CdCs2GeTe4 in I-42m, tetragonal, (100) face, film thickness 13.5 Å by WC (remark: doubtful: it includes the strain energy of another functional's geometry) → specific surface energy 0.19 J m-2
KZrTe2 in R3m by r2SCAN → DOS within ~0.4 eV of E_F 0.542 states/eV per atom
ZrHf6CN6 in R3m, rhombohedral, V_Hf⁰ center (site 3 of 6), supercell size: 42 atoms, reference: pure elements by r²SCAN+SOC (remark: doubtful: it includes the strain energy of another functional's geometry) → formation energy 1.96 eV
TaRu in Cmmm, (010) surface, 10.1 Å film by r2SCAN → mean NN distance 2.653 Å, film thickness t from the outermost nuclear positions 9.548 Å, minimum interatomic distance 2.582 Å
NaCl-type LaTe by HSE06 → bulk modulus B_0 60 GPa [measured: bulk modulus = 60.6 GPa]
SnAg2Au9 in P4/mmm, tetragonal, C_i⁰ center, supercell size: 24 atoms, reference: pure elements by r2SCAN (remark: doubtful) → formation energy 3.88 eV
Cd2SeTe in Pmm2, neutral Te vacancy (site 1 of 3), 24-atom cell, from the pure elements by PBEsol → formation energy 2.43 eV
Ti2Mo2Ru in I4/mmm, (110) surface, 6.5 Å film by rMS-RPBEl (remark: doubtful: it includes the strain energy of another functional's geometry) → specific surface energy 2.72 J m-2
Y2BiTe in R-3m by PBEsol → cell volume per atom 29.3 Å³ per atom
Ir2MoMg in P4/mmm, tetragonal, Ru_Ir center, 1 in every 16 substituted by PBEsol → ΔE_sub 0.78 eV
ordered Hf0.4Zr0.6Se1.4Te0.6 in Cm, monoclinic, two-dimensional (2D) nanosheet, layer number N = 1 by r²SCAN+D3(BJ) → formation enthalpy -1.31 eV atom⁻¹
Ga6PtSr in P4/mmm, tetragonal, V_Pt⁰ center, 32-site supercell by r2SCAN → avg. 1NN radial relaxation around the defect (+ outward, − inward) -0.120 Å, greatest distance moved by any host atom 0.120 Å
NiPdCoMn in P42/mmc, tetragonal by r2SCAN → lattice constant a 3.752 Å, length of lattice vector c 7.270 Å
Si in P21/m, monoclinic, V_Si⁰ center (site 3 of 9), supercell size: 36 atoms, reference: pure elements by HSE06 (remark: doubtful: the cell, or its vacuum, may be too small for this result) → formation energy 3.15 eV
PbZrF6 in Cmme, (110) surface, 6.2 Å film by PBEsol → specific surface energy 0.30 J m-2
V5Pd7 in C2/m, (100) surface, 12.2 Å film by TM → DOS within ~0.2 eV of E_F 1.139 states/eV per atom
Au2CuSn3 in Cmcm, Pt substituting for Au, 25% Pt by LDA → DOS within ~0.4 eV of E_F 0.382 states/eV per atom
DyCu2Si2 in I4/mmm by PBEsol → DOS within ~0.2 eV of E_F 1.613 states/eV per atom, spin polarization near E_F -83.63 %, maximum site-projected spin moment 4.733 μB [measured: ordered moment = 8.2 μB (for Dy, neutron powder diffraction)]
Pt2NiAl3 in R3m, neutral Al interstitial, 24-atom cell by OFR2 → DOS within ~0.4 eV of E_F 0.418 states/eV per atom
Ca2SrTe3 in Immm, orthorhombic, (010) face, film thickness 12.8 Å by SCAN+rVV10 → calculated E_g^dir 2.151 eV
GaBiO3 in R-3, rhombohedral, (11-20) face, film thickness 7.8 Å by r2SCAN → calculated band gap 3.26 eV
VWTaC3 in P3m1, (11-20) surface, 6.1 Å film by HSE06 → calculated band gap 0.00 eV
GeS2 in P21/c, monoclinic by r²SCAN+D3(BJ) (remark: doubtful) → hole eff. mass (directional harmonic avg.) 0.823 m_0
MnK2Cl6 in Fm-3m, cubic by N12 → cell volume per atom 25.7 Å³ per atom [measured: volume = 24.92 Å³/atom (diffraction)]
SrLi2AsH in Cmcm, orthorhombic by PBEsol → average electron effective mass 0.72 m_0
Au3Ag in Cmmm, neutral Ag interstitial, 32-atom cell by HSE06 → DOS within ~0.4 eV of E_F 0.219 states/eV per atom
Y8SbTe4Se3 in R-3m, rhombohedral, Br_Te center (site 1 of 2), 1 in every 8 substituted by r2SCAN → DOS within ~0.4 eV of E_F 0.455 states/eV per atom
Y2CI2 in P-3m1, trigonal by optB86b-vdW → hole eff. mass (directional harmonic avg.) 0.460 m_0
CdSn2Te3 in I4/mmm, Ge substituting for Sn, 1 in 10 by HSE06 → DOS within ~0.4 eV of E_F 0.132 states/eV per atom
Rh5IrS8 in I-4m2, tetragonal, Rh_S⁰ center (next to 1 Ir and 3 Rh), supercell size: 28 atoms, reference: pure elements by optB88-vdW (remark: doubtful: it includes the strain energy of another functional's geometry) → formation energy 3.68 eV
CdCuAgSiSe4 in I-4, tetragonal, Bi_Cd center, 1 in every 4 substituted by PBEsol (remark: doubtful) → M_tot per cell 0.185 μB, maximum site-projected spin moment 0.054 μB
AcAt3, film, in (0001) orientation,, thickness ≈ 12 Å by optB86b-vdW → EA 3.28 eV